The (001) surface of Co2Ag2Cu (C2/m) (16.6 Å film) was studied in DFT (r2SCAN), where its magnetic moment equals 0.76 μB/atom.
TbHO₂ (No. 11) was studied in GAM, where its magnetic moment equals 1.50 μB/atom.
TiCrSiN (No. 160) was studied in hybrid DFT (HSE06), where its magnetic moment equals 0.58 μB/atom.
Within DFT-PBEsol, the (0001) surface of D019 MoCo3 (P63/mmc) (6.0 Å film) is found to have a magnetic moment of 0.42 μB/atom.
Within DFT-PBEsol, the (100) surface plane of CrCoAs₂ (No. 31) (10.4 Å slab) is found to have a magnetic moment of 0.58 μB/atom.
The (110) surface of MnRu2As (Fm-3m) (4.2 Å film) was studied in PBEsol+SOC, where its magnetic moment equals 0.75 μB/atom.
A thin (11-20)-oriented layer of AlAuTi (thickness ≈ 11 Å, Sn substituted for the outermost Al) was studied in rev-vdW-DF2, where its magnetic moment equals 0.08 μB/atom.
The (11-20) surface plane of AgCo₂Ru (No. 156) (6.6 Å slab) was studied in hybrid DFT (HSE06), where its magnetic moment equals 1.37 μB/atom.
B2 TbMg was studied in DFT (r2SCAN), where its magnetic moment equals 3.32 μB/atom.
Within DFT (LDA), a thin (001)-oriented layer of InRh₂Ta₂ (approximately 8 Å thick, indexed in the ordered unit cell, with V on the outermost Ta sites) is found to have a magnetic moment of 0.84 μB/atom.
Within DFT (r2SCAN), MnRu2RhGa2 (C2/m) (remark: not the ground state) is found to have a magnetic moment of 0.55 μB/atom.
The (110) surface plane of Ga₄Rh₅Fe (No. 123) (6.3 Å slab) was studied in hybrid DFT (HSE06), where its magnetic moment equals 0.45 μB/atom.
The (001) surface of K2NiF4 (I4/mmm) (6.5 Å film) was studied in LDA+U+SOC (remark: not the ground state), where its magnetic moment equals 0.29 μB/atom.
Fe₃V (No. 69) was studied in DFT-PBEsol (remark: doubtful), where its magnetic moment equals 1.31 μB/atom.
Within hybrid DFT (HSE06), the (11-20) surface plane of wurtzite MnTe (6.6 Å slab) (remark: not the ground state) is found to have a magnetic moment of 2.50 μB/atom.
Within BEEF-vdW, the (110) surface of VRuIrGa (F-43m) (4.2 Å film) is found to have a magnetic moment of 0.00 μB/atom.
Within DFT-PBEsol, TiV2Ag4 (I4mm) is found to have a magnetic moment of 0.36 μB/atom.
A (001) film of Pt3AgCu8 (about 13 Å thick ({111} on the underlying cubic axes), with Ni for the outermost Cu) was studied in hybrid DFT (HSE06), where its magnetic moment equals 0.16 μB/atom.
The (10-10) surface of Cs2ScCoBr6 (P-3m1) (13.1 Å film) was studied in DFT (r2SCAN), where its magnetic moment equals 0.20 μB/atom.
FeLuNO (No. 123) was studied in DFT-PBEsol, where its magnetic moment equals 0.94 μB/atom.
Within WC, the (110) surface of CrMn2Si (P4/mmm) (3.9 Å film) (remark: doubtful) is found to have a magnetic moment of 0.58 μB/atom.
Within BEEF-vdW, a sheet of Hf3VS4Se4 (Pm) (2 layers) is found to have a magnetic moment of 0.09 μB/atom.
The (11-20) surface of SrRhF6 (R-3m) (7.2 Å film) was studied in DFT (r2SCAN), where its magnetic moment equals 0.12 μB/atom.
Co2NiPt7Pd2 (I4mm) was studied in DFT-PBEsol, where its magnetic moment equals 0.55 μB/atom.
Within DFT-PBEsol, the (11-20) surface plane of AgCo₃Ir₂ (No. 156) (8.0 Å slab) is found to have a magnetic moment of 1.02 μB/atom.
The (100) surface of Sr2CoWO6 (I4/m) (11.0 Å film) was studied in DFT (LDA) (remark: not the ground state), where its magnetic moment equals 0.30 μB/atom.
Within hybrid DFT (HSE06), the (110) surface plane of RuTlCs₂F₆ (No. 225) (6.5 Å slab) is found to have a magnetic moment of 0.10 μB/atom.
The (001) surface plane of CoRh₄ (No. 12) (16.8 Å slab) was studied in DFT-PBEsol, where its magnetic moment equals 0.40 μB/atom.
RuSrO₃ (No. 194) was studied in hybrid DFT (HSE06), where its magnetic moment equals 0.21 μB/atom. In experiments on RuSrO3 (orthorhombic distorted perovskite (GdFeO3 type), Pnma), the saturation moment per atom is 0.28 μB (high-field magnetization).
CuNi₂Co (No. 123) was studied in DFT-PBEsol, where its magnetic moment equals 0.68 μB/atom.
Co3Al (I4/mmm) was studied in DFT (LDA), where its magnetic moment equals 0.92 μB/atom.
The (010) surface plane of CrNa₂F₄ (No. 14) (4.7 Å slab) was studied in SCAN+rVV10, where its magnetic moment equals 0.57 μB/atom.